First-principles data

crystal, symmetry, system, observed, theory, remark, result
In3GaSe4, P3m1, -, -, PBE+D3(BJ), -, formation energy per atom -0.48 eV per atom
ordered Hf₀.₂₅Zr₀.₅Ti₀.₂₅Se₂, "P2/m, #10", +0.5% (100) biaxial strain, -, r2SCAN+D3(BJ), -, E_strained − E_unstrained 0.479 meV/atom; half-trace of the in-plane stress tensor (compression negative) 0.706 GPa
V₃AlC₂, "P6₃/mmc, #194", fixed Mo₃AlC₂ cell, -, BLYP, -, density of states within about 0.4 eV of the Fermi energy 0.712 states/eV per atom
In₃Cu₅O₄, "C2/m, #12", -, -, r2SCAN, -, average volume per atom 16.0 Å3/atom
LaBi₂FeO₆, "R3, #146", at 20 GPa, -, PBEsol, doubtful, reciprocal of the direction-averaged inverse hole effective mass 2.165 m_0
Ag₂In₂SnSb, "P4̄m2, #115", -, -, SCAN, -, density of states within about 0.2 eV of the Fermi energy 0.348 states/eV per atom
ordered Ga₀.₂₅Al₀.₇₅N, "Pm, #6", ordered Pm structure with 42% unlike-atom pairs, -, PET-MAD-S 1.6 (machine-learned potential), -, "E − E(Pm order, 33% unlike pairs) -0.585 meV/atom"
ordered Ga₀.₆Al₀.₄Sb₀.₆As₀.₄, "R3m, #160", -, -, MACE-MPA-0 (machine-learned potential), -, bulk modulus B0 54 GPa
Fe₅Co₄Pd, "P4/mmm, #123", +2% (001) biaxial strain, -, PBE, -, net spin moment 2.14 Bohr magnetons per atom
MnFe2B2O6, Pnnm, -, -, r2SCAN, -, largest local magnetic moment (spin contribution) 4.530 Bohr magnetons
In₂SSe₂, "P3̄m1, #164", +1% (0001) biaxial strain, -, PET-OMat-S+D3(BJ) (machine-learned potential), -, E_strained − E_unstrained 1.787 meV/atom; half-trace of the in-plane stress tensor (compression negative) 1.156 GPa
HfSi₆C₇, "R3m, #160", -, -, PBEsol, doubtful, reciprocal of the direction-averaged inverse hole effective mass 0.899 m_0
B1 potassium fluoride, -, -, band gap = 10.8 eV, B3LYP, -, theoretical min. direct gap 8.479 eV
ordered MnS₀.₅Te₀.₅, "Pm, #6", "+1.5% strain along [100], no Poisson relaxation", -, PBE, -, net spin moment 0.00 Bohr magnetons per atom
MoMn, "Cmmm, #65", -0.5% strain applied along the [100] axis, -, LDA, -, net spin moment 0.62 Bohr magnetons per atom
tetragonal barium titanate, "P4mm, #99", -3% (100) biaxial strain, "unstrained BaTiO3 (P4mm): highest zone-centre phonon = 515 cm⁻¹ (single crystal, Raman)", LDA, doubtful; without LO-TO splitting, highest phonon wavenumber at q = 0 (without LO–TO splitting) 552 1/cm